Computed values

Q: What does DFT-PBE give for SbGa₃P₃As (space group Cm, monoclinic)?
A: The calculated energy band gap is 0.0 eV.

Task: estimate the PBE+D3(BJ) result for Ge₃Si₃N₈ (space group C2, monoclinic) (-3% uniaxial deformation along [001]).
Answer: calculated direct band gap 2.922 eV

Q: What does GW (G0W0 from PBE) give for LaAl3O6 (space group R3)?
A: The calculated energy band gap is 6.6 eV.

Experimentally, MgSiO3 (R-3) has a volume of 8.75 Å³/atom (diffraction).
Task: estimate the DFT-r2SCAN result for akimotoite (MgSiO3) (space group R-3).
Answer: volume 9 Å³ per atom

Q: What does LAK give for ZrSi5Ge5C (space group Cm)?
A: The calculated direct band gap is 0.554 eV.

Task: estimate the PBE+U result for Ca₃CoGe₂O₈ (space group C2/c, monoclinic).
Answer: magnetization M 0.0 μB/atom

Q: What does LAK give for Sn2ZrTiO6 (space group P4mm) (remark: doubtful)?
A: The average electron effective mass is 1.31 m₀.

Q: What does DFT-r2SCAN give for ScGa₂N₃ (space group P3m1, trigonal)?
A: The volume is 12 Å³ per atom.

Task: estimate the WC result for La₂NiIn₅Ga₅ (space group I4̄m2, tetragonal).
Answer: density of electronic states g(E) within roughly 0.4 eV on either side of the Fermi level 0.385 states/eV per atom

Task: estimate the DFT-PBE result for NbVCo (space group Amm2, orthorhombic).
Answer: formation energy -0.2 eV/atom

Task: estimate the DFT-PBEsol result for kalsilite (KAlSiO4) (space group P63) (+2% biaxial strain in the (0001) plane, other dimensions held).
Answer: ⟨d_NN⟩ 1.844 angstrom, shortest O nearest-neighbour distance 1.629 angstrom and longest O bond length in the first coordination shell 1.758 angstrom

Task: estimate the PBE+D3(BJ) result for TiIrBr₆ (space group C2/c, monoclinic).
Answer: formation energy -1.0 eV/atom